Within PBE, SnSb7 (R-3) is found to have a volume of 30.5 Å³/atom.
Within MACE-MPA-0 (machine-learned potential), Y2TaNbO8 (C2) (+1.5% uniaxial strain along [010]) is found to have a volume of 12.9 Å³/atom.
orthorhombic InF3 (Pnma) was studied in PBEsol (remark: doubtful), where its hole mass (harmonic mean over directions) equals 4.808 m_e.
monoclinic CuLi2TeS3I (Cm) was studied in PBE, where its electron effective mass equals 0.39 m_e.
rhombohedral ZrBi2PbO6 (R32) (6 GPa) was studied in r2SCAN, where its hole mass (harmonic mean over directions) equals 0.682 m_e.
Within PBE, tetragonal PbCdS2 (P-4m2) (remark: without LO-TO splitting) is found to have a highest zone-center phonon of 249 cm-1.
Within PBE+D3(BJ), trigonal AuAg3I4 (P3m1) (-1.5% biaxial strain parallel to (0001), zero out-of-plane strain) is found to have a computed smallest direct gap of 0.918 eV.
Within revPBE, herzenbergite (SnS) (+0.5% strain applied along the [001] axis) is found to have an electron effective mass of 0.19 m_e. When unstrained SnS (Pnma) is measured, the electron mass is 0.45 m_e (density-of-states, approximate).
InNaO (P4222) was studied in PBE, where its density of states within about 0.4 eV of the Fermi level equals 0.290 states/eV per atom.
tetragonal Cu4Au2Gd2As5 (I4/mmm) was studied in PBE+U, where its formation energy equals -0.36 eV/atom.
FeNbTe4 (Pm) was studied in PBE (remark: doubtful: it includes the strain energy of another functional's geometry), where its formation energy equals -0.25 eV/atom.
Within PBE, NbMoO4 (Pmn21) is found to have a volume of 11.6 Å³/atom.
Within PBEsol, trigonal Ta2ZrC3 (P-3m1) (+2.4% strain applied along the [0001] axis) is found to have a volume of 11.6 Å³/atom.
trigonal ordered ZnS0.5Se0.5 (P3m1) (-4.5% biaxial strain parallel to (0001), zero out-of-plane strain) was studied in HSE06@PBE, where its computed smallest direct gap equals 2.751 eV.
Within r2SCAN+D4, In3GaSe4 (P3m1) (-2% biaxial strain in the (0001) plane) is found to have a hole mass (harmonic mean over directions) of 0.262 m_e.
alpha-NaS (P-62m) was studied in PBE, where its lattice constant a equals 7.672 Å, its lattice constant c equals 5.383 Å, its density equals 1.999 g/cm³, its mean distance to the nearest neighbour equals 2.527 Å and its shortest distance from Na to another atom equals 2.860 Å. As measured, it has a = 7.629, c = 5.394 Å (X-ray rotation and powder photographs) and a density of 2.01 g/cm³ (α, Na2O2 type).
monoclinic Na2H2PCl (Pm) was studied in PBE+D3(BJ), where its volume equals 16.2 Å³/atom.
β-BiI (C2/m) (+1.5% strain applied along the [100] axis) was studied in PET-OMat-S+D3(BJ) (machine-learned potential), where its volume equals 39.6 Å³/atom. Experimentally, unstrained BiI (C2/m) has a volume of 39.78 Å³/atom (diffraction).
Within PBE, monoclinic Ti5ZrN6 (C2/m) is found to have a volume of 10.1 Å³/atom.
monoclinic ordered In0.5Al0.5N (Cm) was studied in PBEsol, where its density equals 5.519 g/cm³, its mean distance to the nearest neighbour equals 1.953 Å, its lattice constant a equals 12.30 Å, its lattice constant b equals 3.295 Å, its lattice constant c equals 7.823 Å and its β of the conventional cell equals 104.8 °.
Within LAK, tetragonal ordered Ga0.5In0.5N (P4/mmm) (remark: doubtful: the average over energy may be far from the value at the Fermi level itself, and can even change the other way) is found to have a density of states within about 0.2 eV of the Fermi level of 0.047 states/eV per atom.
orthorhombic Sn3Hf2O10 (Cmmm) was studied in PBEsol, where its electron effective mass equals 0.31 m_e.
trigonal Ga3As2Sb (P3m1) was studied in r2SCAN, where its elastic constant C44 equals 36.73 GPa, its Poisson's ratio (Hill average) equals 0.237, its Vickers hardness (empirical estimate) equals 6.123 GPa, its longitudinal speed of sound in a polycrystal equals 4.683 km/s, its transverse speed of sound in a polycrystal equals 2.748 km/s and its elastic Debye temperature equals 311.1 K.
trigonal Mo2W3HfN6 (P-3m1) (under biaxial strain of -2% in the (0001) plane) was studied in PBEsol, where its volume equals 9.8 Å³/atom.
Within PW91, hexagonal TlLiGe (P63mc) is found to have a computed band gap of 0.00 eV.
Within GFN1-xTB (tight binding), monoclinic ordered MoSe0.25S1.75 (Cm) (remark: doubtful: it relaxed to a cell whose proportions differ from the given one's by over 8%) is found to have an electron effective mass of 0.82 m_e.
Within r2SCAN+rVV10, trigonal Sr2GeMnO6 (P-3m1) (remark: not the ground state) is found to have a largest spin moment on one atom of 2.490 μB.
Within PBEsol, rhombohedral AlSc2N3 (R3) is found to have a lowest optical phonon at the zone centre (negative if imaginary) of 130.2 cm⁻¹.
Within r2SCAN, tetragonal TiPbO2S (P4/mmm) (constrained to the CaTiO2S lattice) (remark: doubtful: the gap is so narrow that the bands may be crossed or inverted) is found to have a computed smallest direct gap of 0.155 eV.
CrFe4 (C2/m) was studied in MEAM (force field), where its bulk modulus equals 179 GPa.
Within r2SCAN0, monoclinic TiHfY2O7 (Cm) is found to have a computed smallest direct gap of 5.464 eV.
TiYTa2O8 (C2) was studied in PBEsol, where its density equals 7.730 g/cm³, its mean distance to the nearest neighbour equals 1.955 Å, its lattice constant a equals 6.749 Å, its lattice constant b equals 10.60 Å, its lattice constant c equals 4.956 Å and its β of the conventional cell equals 130.6 °.